First-principles data

PBEsol run on ZrTiCu (Cmmm) finished: bulk elastic modulus = 125 GPa
PBEsol run on Ti-Ru compound Ti8Ru (I4/mmm), at a pressure of 12 GPa finished: D(E) averaged from about 0.2 eV below to about 0.2 eV above E_F = 1.537 states/eV per atom
r2SCAN run on Hf-Ni-Pt compound Hf6NiPt (Pm-3) finished: D(E) averaged from about 0.2 eV below to about 0.2 eV above E_F = 1.085 states/eV per atom
WC run on Pd3Se4 (palladium selenide) (C2/m), -0.5% [100] uniaxial strain finished: D(E) averaged from about 0.2 eV below to about 0.2 eV above E_F = 0.466 states/eV per atom
r2SCAN run on In2Al2BP5 (Cm), +2.4% isotropic strain within the (010) plane finished: calculated direct band gap = 1.063 eV
r2SCAN+SOC run on MoRu2Zn (Fm-3m) finished: D(E) averaged from about 0.2 eV below to about 0.2 eV above E_F = 0.206 states/eV per atom
PET-MAD-S 1.6 (machine-learned potential) run on CSi4 (Imm2), +1.5% biaxial strain in the (001) plane finished: mean atomic volume = 16 Å3/atom
PET-OMat-S (machine-learned potential) run on HgPb4S3Se2 (I4/mmm) finished: mean atomic volume = 28 Å3/atom
r2SCAN run on Np (neptunium) (P4/nmm), +2.4% isotropic strain within the (001) plane finished: mean atomic volume = 19 Å3/atom; vs measured: unstrained Np (Pnma): volume = 19.22 Å³/atom (diffraction)
TPSS run on Ni-Cu-Sn compound NiCu5Sn2 (Pmm2) finished: D(E) averaged from about 0.2 eV below to about 0.2 eV above E_F = 0.341 states/eV per atom
SevenNet-l3i5 (machine-learned potential) run on ScPt6Bi (P4/mmm) (remark: without LO-TO splitting) finished: highest phonon wavenumber at q = 0 (without LO–TO splitting) = 225 cm^-1
TM run on Nb4InGaC2 (niobium indium gallium carbide) (P-6m2) (remark: doubtful: it includes the strain energy of another functional's geometry) finished: heat of formation = -0.6 eV per atom
LDA run on Si2H7NS (Cc) finished: calculated direct band gap = 2.791 eV
MACE-MPA-0 (machine-learned potential) run on Ni-Cu-Al compound Ni5CuAl4 (P4/mmm) (remark: without LO-TO splitting) finished: highest phonon wavenumber at q = 0 (without LO–TO splitting) = 339 cm^-1
vdW-DF run on KTlO (C2/m), -0.8% uniaxial strain along [100] finished: harmonic mean of the directional hole effective masses = 2.054 mₑ, strain energy = 0.136 meV atom⁻¹, longitudinal stress in uniaxial tension (+) or compression (−) = -0.208 GPa
vdW-DF2 run on LaY3Hf4O14 (lanthanum yttrium hafnium oxide) (R-3m), -1.5% isotropic strain within the (0001) plane finished: electron band mass = 0.70 mₑ